First-principles data

SevenNet-l3i5 (machine-learned potential) gives Li2RbBrCl2 (space group #71) a formation energy from the elements of -1.82 eV/atom.
r2SCAN predicts that Zr$_{2}$Nb$_{2}$Ge$_{3}$ (space group C2/m) has a formation energy from the elements of -0.49 eV/atom.
LDA gives C$_{12}$H$_{10}$I$_{2}$ZnN$_{2}$O$_{4}$ (space group P-1) (remark: doubtful: it includes the strain energy of another functional's geometry) a formation energy from the elements of -0.44 eV/atom.
rSCAN predicts that TaW$_{6}$Ru (space group P4/mmm) has a formation energy from the elements of 0.05 eV/atom.
LDA predicts that Co$_{6}$RuNi (space group Pmm2) (remark: doubtful: it includes the strain energy of another functional's geometry) has a formation energy from the elements of 0.09 eV/atom.
SOGGA gives Ni$_{2}$CuSn (space group Amm2) (remark: doubtful: it includes the strain energy of another functional's geometry) a formation energy from the elements of -0.20 eV/atom.
r2SCAN predicts that AuAgGa2 (space group Cmcm) has a formation energy from the elements of -0.06 eV/atom.
PET-MAD-S 1.6 (machine-learned potential) predicts that In4Al2N3As3 (space group P3m1) has a formation energy from the elements of -0.13 eV/atom.
WC gives Zn$_{8}$S$_{5}$Se$_{2}$Te (space group P3m1) (remark: doubtful: it includes the strain energy of another functional's geometry) a formation energy from the elements of -0.71 eV/atom.
PET-MAD-S 1.6 (machine-learned potential) predicts that Al$_{6}$N$_{3}$As$_{2}$Bi (space group Cm) has a formation energy from the elements of -0.59 eV/atom.
SevenNet-0 (machine-learned potential) predicts that Sb$_{2}$AsBi (space group I-42d) has a formation energy from the elements of 0.08 eV/atom.
PBEsol predicts that CsScHgF$_{6}$ (space group P312) has a formation energy from the elements of -2.87 eV/atom.
r2SCAN+SOC predicts that CaLaAlSn (space group Amm2) has a formation energy from the elements of -0.64 eV/atom.
rSCAN gives CsBH$_{2}$F$_{2}$ (space group P1) (remark: doubtful: it includes the strain energy of another functional's geometry) a formation energy from the elements of -1.79 eV/atom.
SevenNet-l3i5 (machine-learned potential) predicts that Ba$_{3}$La$_{3}$YO$_{9}$ (space group R3) has a formation energy from the elements of -3.08 eV/atom.
SevenNet-0 (machine-learned potential) predicts that Sc4BSb2 (space group I4/mmm) has a formation energy from the elements of -0.83 eV/atom.
rev-vdW-DF2 gives Ta7NbC4 (space group Pm) (remark: doubtful: it includes the strain energy of another functional's geometry) a formation energy from the elements of -0.64 eV/atom.
SevenNet-0 (machine-learned potential) gives Ba$_{4}$Co$_{2}$AuZn (space group P-6m2) a formation energy from the elements of -0.07 eV/atom.
HSE06 predicts that ZnGa2SnN4 (space group Pm) has a formation energy from the elements of -0.21 eV/atom.
PBEsol gives InAl$_{4}$NAs$_{4}$ (space group Imm2) a formation energy from the elements of -0.42 eV/atom.
PBEsol gives SnAsO$_{4}$F (space group C2/m) a formation energy from the elements of -1.58 eV/atom.
r2SCAN predicts that InAl$_{3}$P$_{3}$As (space group P3m1) has a formation energy from the elements of -0.60 eV/atom.
PET-OMAD-S+D3(BJ) (machine-learned potential) gives BeS (space group P42/mnm) a formation energy from the elements of -1.12 eV/atom. When BeS (zincblende, F-43m) is measured, the formation enthalpy is -56 kcal/mol, or -1.21 eV/atom (298.15 K, solution calorimetry).
r2SCAN predicts that double perovskite Ba$_{2}$MgWO$_{6}$ has a formation energy from the elements of -3.05 eV/atom.
PBEsol gives BeAl$_{2}$P$_{2}$ (space group P6$_{3}$/mmc) a formation energy from the elements of -0.08 eV/atom.
MACE-MPA-0+D3(BJ) (machine-learned potential) predicts that LiTaO$_{3}$ (space group Pnma) has a formation energy from the elements of -2.82 eV/atom. In experiments on LiTaO3 (rhombohedral, R3c), the formation enthalpy is -1416 kJ/mol (powder, 298 K, oxide melt solution calorimetry with thermochemical cycle).
SevenNet-l3i5 (machine-learned potential) gives LaYAl$_{2}$O$_{6}$ (space group R32) a formation energy from the elements of -3.29 eV/atom.
r2SCAN predicts that SrPb$_{2}$Te$_{3}$ (space group P-3m1) has a formation energy from the elements of -1.00 eV/atom.
vdW-DF3-opt2 predicts that Sr$_{3}$WS$_{6}$ (space group C2/m) (remark: doubtful: it includes the strain energy of another functional's geometry) has a formation energy from the elements of -1.48 eV/atom.
rev-vdW-DF2 gives HfNbPt$_{2}$S$_{8}$ (space group P2/m) a formation energy from the elements of -0.85 eV/atom.
PBEsol predicts that MoPF6 (space group R-3) has a formation energy from the elements of -1.94 eV/atom.
PET-OMat-S+D3(BJ) (machine-learned potential) gives Sc$_{2}$BiSbSe$_{6}$ (space group Cm) a formation energy from the elements of -1.00 eV/atom.